formula, space group, case, method, remark, result, experiment
orthorhombic rubidium aluminum sulfide (RbAlS2), "Ama2, No. 40", -, HISS, -, calculated largest energy gap near the Fermi level 4.730 eV; calculated HOMO-LUMO gap 4.730 eV, -
orthorhombic MnY2Se2S2, "Imma, No. 74", -, DFT-HSE06, -, net magnetization 0.71 μB per atom, -
ZrTiGe, P-62m, -, DFT-PBEsol, -, volume 17.6 Å3/atom, -
B19 PdTi, "Pmma, No. 51", -, DFT-r2SCAN, -, volume 15.5 Å3/atom, PdTi (Pm-3m): volume 16.08 Å³/atom (diffraction)
tetragonal intermetallic Mg3Pd4Al, "I4/mmm, No. 139", "neutral aluminum-on-palladium antisite (Al_Pd), periodic cell with 32 atoms", DFT-PBEsol, -, electronic density of states near the Fermi level (within about 0.4 eV) 0.357 states/eV per atom, -
vacancy-ordered double perovskite rubidium hafnium chloride, "Fm-3m, No. 225", "tantalum atom occupying a hafnium lattice site (Ta_Hf), 1 out of 4", DFT-r2SCAN, -, ΔE_sub 3.49 eV, -
rhombohedral intermetallic NiCuSn6, "R-3, No. 148", -, HSE12, -, electronic density of states near the Fermi level (within about 0.4 eV) 0.343 states/eV per atom, -
monoclinic Cu2MgSiSSe3, "Cm, No. 8", "(010) face, film 7.9 angstroms in thickness", DFT-PBEsol, -, electron affinity χ 3.90 eV, -
monoclinic yttrium scandium aluminum nitride (Y2Sc3AlN6), "C2, No. 5", "magnesium atom occupying a scandium lattice site (Mg_Sc) (site 2 of 3), 1 out of 12", DFT-HSE06, doubtful: it includes the strain energy of another functional's geometry, ΔE_sub 3.96 eV, -
Hf3NbC2Si2, P3m1, "(11-20) surface, 6.4 Å film", DFT-HSE06, -, workfunction 3.30 eV, -
C49 zirconium disilicide, -, "iron atom occupying a silicon lattice site (Fe_Si) (next to 2 Si and 6 Zr), 1 out of 36", DFT (LDA), -, electronic density of states near the Fermi level (within about 0.4 eV) 0.264 states/eV per atom; spin polarization near EF -6.60 %; total spin moment per cell 3.212 μ_B; maximum atom-resolved spin moment 2.681 μ_B, -
hexagonal intermetallic IrCu3, "P63/mmc, No. 194", "(10-10) face, film 13.4 angstroms in thickness", HISS, -, workfunction 5.12 eV, -